First-principles data

The (010) surface of In3AsS3 (Cm) (6.1 Å film) was studied in HSE03, where its electron affinity χ equals 4.32 eV. the GaAl2C (10-10) surface (P63/mmc) (10.6 Å thick layer) was studied in GAM, where its E_vac − E_F equals 3.90 eV. The (10-11) surface of Ir3Zn2 (R-3m) (4.7 Å film) was studied in GGA-PBEsol, where its average DOS within approximately ±0.2 eV of the Fermi level equals 1.328 states/eV per atom. An atomically thin sheet of NbPtS2Te2 was studied in rSCAN (remark: doubtful), where its E_vac − E_F equals 4.66 eV. Within HSE, K2HfF6 (P-62m) is found to have a calculated band-gap energy of 9.34 eV. Within HISS, the AcScTeO6 (11-20) surface (P312) (8.0 Å thick layer) is found to have an electron affinity χ of 3.52 eV. Within r²SCAN+rVV10+SOC, Sb2S3 (P21/c) is found to have a calculated band-gap energy of 1.92 eV. Measurements on Sb2S3 (orthorhombic stibnite, Pnma) find a band gap of 1.7 eV (single crystal, optical absorption). the Ni2AgCu5 (110) surface (Pmm2) (4.2 Å thick layer) was studied in r²SCAN, where its calculated band-gap energy equals 0.00 eV. the Mg5Pd4Ni (101) surface (P4/mmm) (11.8 Å thick layer) was studied in MACE-MPA-0 (machine-learned potential), where its surface formation energy equals 1.44 J m-2. Within SCAN+rVV10, a film, in (100) orientation, of Ni2Si (roughly 8 Å in thickness, outermost Ni sites occupied by Co) is found to have an E_vac − E_F of 4.71 eV. Within HSE, a neutral missing Zr atom (6-fold site) in Zr5TaGe4 (P4/m) (30-atom supercell, referenced to the pure elements) (remark: doubtful: it includes the strain energy of another functional's geometry) is found to have an E_form of 4.14 eV. TiCo2P2 (P-3m1) was studied in GGA-PBEsol, where its lowest optical phonon frequency at Γ (imaginary shown as negative) equals 181.1 cm⁻¹. Within r²SCAN+rVV10, MgZrNi (P-62m) is found to have a mean atomic volume of 17.1 Å^3/atom. CrPd4 (I4/m) was studied in vdW-DF2 (remark: not the ground state), where its net magnetic moment μ equals 0.70 μB/atom. Within HSE, S substituting for Te in Zr6CuTe2 (P31m) (1 in 12) is found to have an average DOS within approximately ±0.4 eV of the Fermi level of 0.461 states/eV per atom. Within DFT-LDA, Rb2NiBi2 (Cmcm) is found to have a max. atomic spin moment m_s of 0.079 Bohr magnetons.